First-principles data

At the DFT (r2SCAN) level, Ba2PdGa3Sn4 in P-4m2, no. 115 shows a unscreened plasma energy of free electrons of 3.84 eV, a least unscreened plasma energy over polarisations of 1.46 eV, a lowest plasmon of 11.51 eV, a plasmonic quality −ε1/ε2 at 633 nm of 0.07, a sunlight absorbed by an opaque piece of 39 % and a daylight through a 10 nm film of 23 %.
According to DFT (r2SCAN), NbNiZn in P-62m, no. 189 has an electrons per atom (filled shells, Nb 4d) of 4.7, a band centre from the Fermi level (filled shells, Nb 4d) of -2.52 eV, an electrons per atom (filled shells, Ni 3d) of 8.8, a band centre from the Fermi level (filled shells, Ni 3d) of -2.30 eV, an electrons per atom (filled shells, Zn 3d) of 9.9 and a band centre from the Fermi level (filled shells, Zn 3d) of -7.50 eV.
According to DFT (r2SCAN), CaPd3Al5 in Cmcm, no. 63 has a reflectance (450 nm) of 39 %, a reflectance (550 nm) of 59 %, a reflectance (633 nm) of 70 % and a reflectance (650 nm) of 71 %.
At the DFT (r2SCAN) level, Sc3Ag2Zn4 in C2/m, no. 12 shows a states at the Fermi level of 0.54 per eV per atom.
At the r2SCAN+rVV10 level, NaBa3NbS6 in R-3c, no. 167 shows an electron mass (in the ab plane) of 1.4 m_e and an electron mass (along c) of 0.78 m_e.
At the DFT (r2SCAN) level, La2Ni3IrAs4 in P-4m2, no. 115 shows a net magnetic moment of 0.1 μB per atom.
At the r2SCAN+rVV10 level, MgGaBi in Pnma, no. 62 shows a formation energy of 0.0 eV per atom.
According to DFT (r2SCAN), K4B10O15(OH)4 in C2/c has an elastic constant (C11) of 74.1 GPa, an elastic constant (C12) of 25.7 GPa, an elastic constant (C13) of 31.8 GPa, an elastic constant (C22) of 64.3 GPa, an elastic constant (C23) of 13.9 GPa and an elastic constant (C33) of 62.6 GPa.
According to r2SCAN+rVV10 shifted to the HSE06 gap, lanthanum oxyiodide (LaOI) in P4/nmm, no. 129 has a refractive index at 589 nm (across c) of 2.19 and a refractive index at 589 nm (along c) of 2.10.
At the hybrid DFT (HSE06) level, Tl2CuICl3 in Immm, no. 71 shows a theoretical band gap of 0.0 eV.
At the hybrid DFT (HSE06) level, MnTiO4 in Cccm, no. 66 shows a theoretical band gap of 3.2 eV.
According to r2SCAN+U, Tl2UF6 in Immm, no. 71 has a magnetisation of 0.14 T.
At the r2SCAN+rVV10 level, TlRuBrCl6 in P1, no. 1 shows a formation energy of -0.7 eV per atom.
At the DFT (r2SCAN) level, Y2NiRhB2N2 in P-4m2 shows a plasma frequency of 4.29 eV, a rms Fermi velocity of 5.04 ×10⁵ m/s, a resistivity times mean free path of 14.6 ×10⁻¹⁶ Ω m², a lowest plasma frequency of 4.03 eV, a highest plasma frequency of 4.78 eV and a resistivity times mean free path along best axis of 13.6 ×10⁻¹⁶ Ω m².
At the DFT (r2SCAN) level, NiPd6Zn in P4/mmm, no. 123 shows a nearest neighbours (Ni–Pd) of 2.70 Å, a nearest neighbours (Pd–Pd) of 2.70 Å and a nearest neighbours (Pd–Zn) of 2.73 Å.
According to hybrid DFT (HSE06), Sr3ZrTi2O9 in C2/m has a theoretical band gap of 3.6 eV.
At the r2SCAN+rVV10 level, C4H8GeO8 in P21/c, no. 14 shows a volume of 9 Å³ per atom. Experimentally, it has a volume of 9.22 Å³/atom (diffraction).
According to DFT (r2SCAN), Y2Ni3AgSi4 in P-4m2, no. 115 has a unscreened plasma energy of free electrons of 4.97 eV, a least unscreened plasma energy over polarisations of 4.00 eV, a lowest plasmon of 17.12 eV, a plasmonic quality −ε1/ε2 at 633 nm of 0.04, a sunlight absorbed by an opaque piece of 44 % and a daylight through a 10 nm film of 34 %.
According to r2SCAN+rVV10, RbBeCrTe3 in Cmcm has a volume of 29 Å³ per atom.
At the r2SCAN+rVV10 level, CrMoS4 in P-6m2, no. 187 shows a net magnetic moment of 0.0 μB per atom.
At the r2SCAN shifted to the HSE06 gap level, Li8Sb2Se in Immm, no. 71 shows a theoretical onset above band gap of 0.67 eV, an onset of direct absorption at 10 per μm of 3.02 eV, a direct absorption at 589 nm of 2.5 per μm and an efficiency of an ideal solar cell 0.5 μm thick by direct absorption of 15.6 %.
At the DFT (r2SCAN) level, Ca2Pd5InAl2 in P4/mbm, no. 127 shows a field gradient Vzz (Ca) of 2.75 ×10²¹ V/m², a field gradient's asymmetry (Ca) of 0.85, a quadrupole coupling size (Ca) of 2.72 MHz, a highest NQR line (Ca) of 0.538 MHz, a field gradient Vzz (In) of 4.39 ×10²¹ V/m² and a field gradient's asymmetry (In) of 0.00.
According to DFT (r2SCAN), K3ErSi3O8(OH)2 in Pnma, no. 62 has a mean Bader basin volume (K) of 20.0 Å³, a mean Bader basin volume (Er) of 12.8 Å³, a mean Bader basin volume (H) of 1.4 Å³, a mean Bader basin volume (Si) of 2.8 Å³ and a mean Bader basin volume (O) of 17.4 Å³.
At the r2SCAN+U level, K3Sr2MoO6 in C2/m, no. 12 shows a theoretical band gap of 1.5 eV.